Simulation summary

1. SiGe in R-3m: GFN1-xTB (tight binding) mean atomic volume 23.0 Å^3/atom
2. PtReSe₄ in P2/m, no. 10: rev-vdW-DF2 mean atomic volume 20.7 Å^3/atom
3. HfNi2Si2 in I4/mmm: DFT (PBEsol) mean atomic volume 13.2 Å^3/atom
4. Sr₂RuHfO₆ in P4/mmm, no. 123: DFT (PBE) mean atomic volume 13.4 Å^3/atom
5. TaBGe2 in P3m1: rSCAN mean atomic volume 17.2 Å^3/atom
6. ZrTa6C7 in R-3m, +1% uniaxial strain along [0001]: DFT (PBEsol) mean atomic volume 11.2 Å^3/atom
7. BiNbO4 in I-4m2: DFT (PBE) mean atomic volume 16.1 Å^3/atom [measured: BiNbO4 (P-1): volume 13.55 Å³/atom (diffraction)]
8. TiPtTe₄ in P2/m, no. 10, under an applied pressure of 4 GPa: DFT-LDA mean atomic volume 23.7 Å^3/atom
9. HfSi3C2Ge2 in P3m1: DFT (PBE) mean atomic volume 15.0 Å^3/atom
10. LaRu₃As₂ in P6/mmm, no. 191, -1.6% isotropic strain within the (0001) plane: DFT (PBEsol) mean atomic volume 16.8 Å^3/atom
11. TaGa₃ in I4/mmm, no. 139: DFT (PBEsol) mean atomic volume 15.4 Å^3/atom [measured: volume 16.05 Å³/atom (diffraction)]
12. BeBrCl in Pbam, no. 55: MACE-MPA-0+D3(BJ) (machine-learned potential) mean atomic volume 25.2 Å^3/atom
13. Nb₂SiN in P4/mmm, no. 123: TPSS mean atomic volume 14.0 Å^3/atom
14. K₂PbCuCl₆ in Fm-3m, no. 225: DFT (r2SCAN) mean atomic volume 27.5 Å^3/atom
15. CrFeO₃ in R-3, no. 148, uniaxially strained by +2.4% along [0001]: MACE-MPA-0 (machine-learned potential) mean atomic volume 10.7 Å^3/atom
16. Ga₃AlP₄ in Amm2, no. 38, -2% isotropic strain within the (001) plane: GFN1-xTB (tight binding) mean atomic volume 21.7 Å^3/atom
17. Ga₃AlN₄ in Amm2, no. 38, uniaxially strained by +2% along [010]: MACE-MPA-0 (machine-learned potential) mean atomic volume 11.5 Å^3/atom
18. Ge₂SiN₄ in R3m, no. 160, -0.75% isotropic strain within the (0001) plane: PET-OMat-S (machine-learned potential) mean atomic volume 9.5 Å^3/atom
19. orthorhombic copper germanium selenide: SevenNet-l3i5 (machine-learned potential) mean atomic volume 22.3 Å^3/atom [measured: Cu2GeSe3 (Cc): volume 21.48 Å³/atom (293 K, diffraction)]
20. rutile molybdenum dioxide in P4₂/mnm, no. 136: DFT (PBE) mean atomic volume 11.6 Å^3/atom [measured: volume 11.02 Å³/atom (diffraction)]
21. Sr₂ZrTiO₆ in Fm-3m, no. 225, uniaxially strained by -1% along [001]: DFT (PBE) mean atomic volume 13.2 Å^3/atom
22. BN in P-6m2, -1.6% biaxial strain in the (0001) plane: rev-vdW-DF2 mean atomic volume 8.6 Å^3/atom [measured: unstrained BN (F-43m): volume 5.91 Å³/atom (diffraction)]
23. NbRu₃O₈ in Cmmm, no. 65, +2% isotropic strain within the (100) plane: SevenNet-l3i5 (machine-learned potential) mean atomic volume 11.5 Å^3/atom
24. Pr₂MgSnO₆ in P4/mmm, no. 123, under an applied pressure of 5 GPa: DFT (PBEsol) mean atomic volume 12.0 Å^3/atom
25. AsGaB₂N₄ in Pm, no. 6: MACE-MPA-0 (machine-learned potential) mean atomic volume 9.2 Å^3/atom
26. IrCu in P-6m2, no. 187, +2.25% isotropic strain within the (0001) plane: DFT (r2SCAN) mean atomic volume 13.6 Å^3/atom
27. romarchite (tin monoxide): r2SCAN+rVV10 mean atomic volume 17.1 Å^3/atom [measured: volume 17.46 Å³/atom (diffraction)]
28. Na₂NiV₃O₁₀ in Pm, no. 6: PBE+U mean atomic volume 13.7 Å^3/atom
29. WMoS₂Se₂ in P3m1, no. 156: PBE+D3(BJ) mean atomic volume 18.5 Å^3/atom
30. SiC in P3m1, -1.5% biaxial strain in the (0001) plane: DFT (PBE) mean atomic volume 10.2 Å^3/atom [measured: unstrained SiC (24-layer polytype, R3m): volume 10.37 Å³/atom (diffraction)]
31. Tb₃Ni₂SnGe₂ in Cmcm, no. 63: DFT (PBE) mean atomic volume 20.5 Å^3/atom
32. Mo₂S₂SeTe in Pm, no. 6: PBE+D3(BJ) mean atomic volume 19.6 Å^3/atom